Calculations on a neutral S monovacancy (site 4 of 5) in Hf$_{2}$S$_{5}$Se$_{3}$Ti$_{2}$ in Pm, #6 (24-atom cell, chemical potentials of the pure elements) with HSE06+D3(BJ) (remark: doubtful: it includes the strain energy of another functional's geometry) yield an energy of formation of 4.53 eV.

With HLE16, we obtain for HKSn in P2$_{1}$/m, #11 (remark: doubtful) an average electronic part of the relative permittivity of 6.387 and a zero-frequency electronic refractive index (directional average) of 2.527.

Calculations on a neutral Al vacancy in Hf2RhAl3 in R-3m (24-atom cell, from the pure elements) with r2SCAN+SOC yield an energy of formation of 2.87 eV.

Calculations on a substitutional Lu impurity at the Sc site in AuBaSc in P4/nmm, #129 (1 in every 8 substituted) with r2SCAN yield a lattice parameter along the a axis of 4.893 Å, a cell parameter along the c axis of 7.626 Å, a mean dopant–neighbour distance over the 4 closest atoms of 2.847 Å and an atomic volume change ΔΩ/Ω$_{0}$ of 0.856 %.

With LDA, we obtain for the (110) facet of Cu$_{2}$O$_{3}$ in Fdd2, #43 (film 14.9 angstroms in thickness) (remark: doubtful: the gap is so narrow that the bands may be crossed or inverted) a computed energy gap of 0.03 eV.

With r2SCAN, we obtain for the (11$\bar{2}$0) facet of As$_{2}$CoO$_{6}$ in P$\bar{3}$1m, #162 (film 9.6 angstroms in thickness) (remark: not the ground state) an ionization energy of 6.74 eV.

With PBEsol, we obtain for a slab cut parallel to the (110) plane of FePd$_{2}$Zn (thickness ~8 Å, Ga replacing the outermost Zn atoms) (remark: doubtful) a N(E) within ~0.2 eV of E$_{F}$ of 0.658 states/eV per atom and a near-E$_{F}$ spin polarization of -60.18 %.

Calculations on AgAl in Fd$\bar{3}$m, #227 with r2SCAN+D4 yield an atomic volume of 16.3 Å³/atom. As measured, AgAl (R-3m) has a volume of 17.18 Å³/atom (diffraction).

With SevenNet-0 (machine-learned potential), we obtain for Al$_{4}$CoIrRh$_{2}$ in R$\bar{3}$m, #166 an enthalpy of formation of -0.95 eV atom⁻¹.

Calculations on a neutral Ag monovacancy in Ag$_{2}$Al$_{7}$SrY$_{2}$ in C2/m, #12 (simulation box of 36 atoms) with r2SCAN+SOC yield a N(E) within ~0.4 eV of E$_{F}$ of 0.408 states/eV per atom.

With PET-OMat-S (machine-learned potential), we obtain for a neutral Zr monovacancy in Al$_{2}$InZr in I$\bar{4}$m2, #119 (36-atom cell, chemical potentials of the pure elements) an energy of formation of 2.62 eV.

With r2SCAN+rVV10, we obtain for Ir substituting for Pd in pyrite-type PdN2 in Pa-3 (1 in 16) (remark: doubtful) a substitutional energy of 0.21 eV.

Calculations on delafossite PdCoO2 in R-3m with PBEsol+DMFT yield a largest paramagnetic-state d-shell local moment at long times of 0.090 μ_B and a maximum instantaneous local moment of a d shell of 1.031 μ_B.

Calculations on the (001) surface of TiO2 in Pnma (4.5 Å film) with r2SCAN yield a computed energy gap of 2.56 eV. As measured, TiO2 (TiO2(B)) has a band gap of 3.0 eV (n-type).

With HSE06, we obtain for CsI$_{4}$RbTl$_{2}$ in P2/m, #10 a computed widest DOS gap near the Fermi level E$_{F}$ of 3.785 eV and a computed energy separation between the highest filled and lowest empty states of 3.785 eV.

Calculations on Hf$_{3}$Mg$_{2}$O$_{10}$Ti in Cm, #8 with PBEsol yield an enthalpy of formation of -3.34 eV atom⁻¹.

Calculations on a neutral Ga monovacancy in Al$_{2}$GaInN$_{4}$ in I$\bar{4}$, #82 (32-atom cell, chemical potentials of the pure elements) with PBEsol yield an energy of formation of 7.21 eV.

Calculations on a substitutional Br impurity at the I site (site 2 of 2) in GaI$_{2}$ in C2, #5 (1 in every 16 substituted) with vdW-DF-C09 (remark: doubtful) yield a substitutional energy of -0.24 eV.

Calculations on Ta4Nb4Cr12Co3Ni in C2/m with PBEsol yield a N(E) within ~0.4 eV of E$_{F}$ of 1.282 states/eV per atom, a near-E$_{F}$ spin polarization of -0.61 %, a largest single-site spin moment (m$_{max}$) of 0.286 μ_B and an alloy formation enthalpy from the P2/m parent compounds TaNbCr$_{3}$Co and TaNbCr$_{3}$Ni of -0.546 meV per atom.

Calculations on a substitutional Cu impurity at the Mg site (site 1 of 5) in Mg$_{15}$Y in P$\bar{6}$m2, #187 (1 in every 45 substituted) with SG4 yield a N(E) within ~0.4 eV of E$_{F}$ of 0.475 states/eV per atom.

Calculations on the (100) facet of K$_{2}$NaNbO$_{4}$ in I$\bar{4}$, #82 (film 11.4 angstroms in thickness) with SevenNet-l3i5 (machine-learned potential) yield a surface energy σ of 0.39 J m⁻².

With PBEsol, we obtain for a neutral Sb-on-As antisite in AsIn$_{4}$Sb$_{3}$ in P$\bar{1}$, #2 (simulation box of 32 atoms) a mean outward NN displacement Δr around the defect of 0.147 Å and a maximum atomic displacement in the host lattice of 0.161 Å.

With vdW-DF-C09, we obtain for a substitutional Hf impurity at the La site in AsLaPt in P$\bar{6}$m2, #187 (1 in every 12 substituted) a N(E) within ~0.4 eV of E$_{F}$ of 0.405 states/eV per atom.

With LDA, we obtain for a substitutional Ag impurity at the Au site in AuCoSn$_{6}$ in R$\bar{3}$, #148 (1 in every 4 substituted) (remark: doubtful: it includes the strain energy of another functional's geometry) a substitutional energy of 0.52 eV.

Calculations on O$_{8}$Ru$_{2}$TaV in Imm2, #44 with PBEsol yield a ρ$_{calc}$ of 7.465 g cm⁻³, an average nearest-neighbor distance of 1.922 Å, a lattice parameter along the a axis of 6.621 Å, a lattice constant b of 6.670 Å, a cell parameter along the c axis of 5.661 Å and a mean bond length at the Ru site for 6-fold coordination of 1.981 Å.

With optB88-vdW, we obtain for a substitutional Ni impurity at the Pt site in Au$_{2}$Pt in I4/mmm, #139 (1 in every 9 substituted) a N(E) within ~0.4 eV of E$_{F}$ of 0.570 states/eV per atom.

Calculations on CuMo$_{4}$NbPt$_{2}$ in P$\bar{4}$m2, #115 with r2SCAN+SOC yield a N(E) within ~0.4 eV of E$_{F}$ of 0.722 states/eV per atom.

With r2SCAN, we obtain for a slab cut parallel to the (11$\bar{2}$0) plane of GeNi$_{3}$Si (thickness t ≈ 8 Å (ordered-cell indices), V substitution at the outermost Ge sites) (remark: doubtful) a WF of 4.94 eV.

With LDA, we obtain for Cu substituting for Mn in Cs2MnSnTe4 in P-1 (1 in 4) (remark: doubtful: it includes the strain energy of another functional's geometry) a substitutional energy of 0.51 eV.

Calculations on Be$_{2}$Cd$_{3}$Hg$_{5}$S$_{2}$Te$_{8}$ in Pm, #6 with PBEsol yield an alloy formation enthalpy from the R3m parent compounds Cd$_{4}$BeSTe$_{4}$ and Hg$_{4}$BeSTe$_{4}$ of -2.017 meV per atom.

Calculations on a neutral Li monovacancy in F$_{6}$HHgLi$_{2}$ in C2/m, #12 (30-atom cell, chemical potentials of the pure elements) with r2SCAN+SOC (remark: doubtful: it includes the strain energy of another functional's geometry) yield an energy of formation of 6.38 eV.

With mBEEF, we obtain for the (110) facet of CsFI in I4/mmm, #139 (film 12.3 angstroms in thickness) an electron affinity of 2.93 eV.